Calculated properties

## V$_2$BeO$_6$ (No. 3)
hybrid DFT (HSE06) results
heat of formation: -2.50 eV per atom

## ScIn3S6 (Pmm2)
r2SCAN+rVV10 results
ρ: 4.14 g/cm3
formation energy with respect to competing phases: 10 meV atom⁻¹
cohesion energy: 4.18 eV per atom

## scandium monoboride (ScB) (No. 47)
DFT (r2SCAN) results
cell volume per atom: 13.6 Å^3/atom

## YAuF6 (P4/ncc, no. 130)
DFT (r2SCAN) results
calculated smallest direct band-gap energy E$_g$,dir: 2.69 eV

## GaPdS$_3$ (No. 55)
r2SCAN+rVV10 results
ρ: 4.34 g/cm3
formation energy with respect to competing phases: 79 meV atom⁻¹
cohesion energy: 3.87 eV per atom

## MoZr$_2$O$_7$ (No. 2)
r2SCAN+rVV10 results
net magnetic moment μ: 0.00 Bohr magnetons per atom

## Mn$_3$SiB(10$\bar{1}$1) surface (No. 187)
DFT (r2SCAN) results
specific surface energy: 1.54 J m⁻²

## RhSiSe$_3$Cl (No. 12)
r2SCAN+rVV10 results
ρ: 4.71 g/cm3
formation energy with respect to competing phases: 18 meV atom⁻¹
cohesion energy: 4.06 eV per atom

## In$_2$Pt$_2$Te$_5$ (No. 164)
r2SCAN+rVV10 results
ρ: 8.33 g/cm3
formation energy with respect to competing phases: 44 meV atom⁻¹
cohesion energy: 3.75 eV per atom
DOS at E$_F$: 0.22 per eV per atom

## SnAlAsO$_4$ (No. 26)
r2SCAN+rVV10 results
heat of formation: -2.06 eV per atom

## Cd3SeS2 (Fdd2)
r2SCAN+rVV10 results
ρ: 5.09 g/cm3
formation energy with respect to competing phases: 5 meV atom⁻¹
cohesion energy: 2.90 eV per atom

## Rh$_2$BaGe$_2$As$_4$ (No. 7)
DFT (r2SCAN) results
cell volume per atom: 22.2 Å^3/atom

## CoCu$_4$Li$_3$Na$_3$F$_{21}$ (No. 1)
r2SCAN+U results
ρ: 3.30 g/cm3
formation energy with respect to competing phases: 26 meV atom⁻¹

## La$_{15}$Ge$_9$O(10$\bar{1}$1) surface (No. 186)
DFT (r2SCAN) results
specific surface energy: 0.84 J m⁻²

## MoMnBO$_4$ (No. 62)
r2SCAN+U results
largest site-resolved magnetic moment: 4.20 μ_B
μ_0M_s: 0.00 T
energy by which FM order is favored over the best competing order: -92 meV per magnetic atom

## YCo4Al (Cmmm)
DFT (r2SCAN) results
net magnetic moment μ: 0.00 Bohr magnetons per atom
expt.: YCo4Al (alloy, P6/mmm): saturation moment per atom 0.7 μB (4 K, magnetisation to 9 T)

## Yb$_2$La$_2$Te$_5$ (No. 26)
r2SCAN+rVV10 results
remark: the magnetic order is undecided
largest site-resolved magnetic moment: 0.06 μ_B
μ_0M_s: 0.00 T
unsigned degree of spin polarisation at E$_F$: 30 %
energy by which FM order is favored over the best competing order: 0.0 meV per magnetic atom

## CsAgI2 (I4/mcm), (312) surface
DFT (r2SCAN) results
specific surface energy: 0.11 J m⁻²

## GeIrF$_8$ (No. 5)
r2SCAN+rVV10 results
ρ: 5.98 g/cm3
formation energy with respect to competing phases: 13 meV atom⁻¹
cohesion energy: 3.95 eV per atom

## TaAu$_2$F$_3$ (No. 11)
DFT (r2SCAN) results
ρ: 10.19 g/cm3
formation energy with respect to competing phases: 74 meV atom⁻¹
cohesion energy: 4.93 eV per atom
DOS at E$_F$: 0.22 per eV per atom

## thorium ditelluride (ThTe$_2$) (No. 164)
r2SCAN+rVV10 results
net magnetic moment μ: 0.00 Bohr magnetons per atom

## triphosphorus pentanitride (P$_3$N$_5$) (No. 14)
DFT (r2SCAN) results
shear modulus: 102 GPa
Young's modulus E: 242 GPa

## FeCsO$_2$ (No. 198)
hybrid DFT (HSE06) results
calculated band gap E$_g$: 4.88 eV

## SnSi$_6$ (No. 164)
DFT (r2SCAN) results
heat of formation: 0.05 eV per atom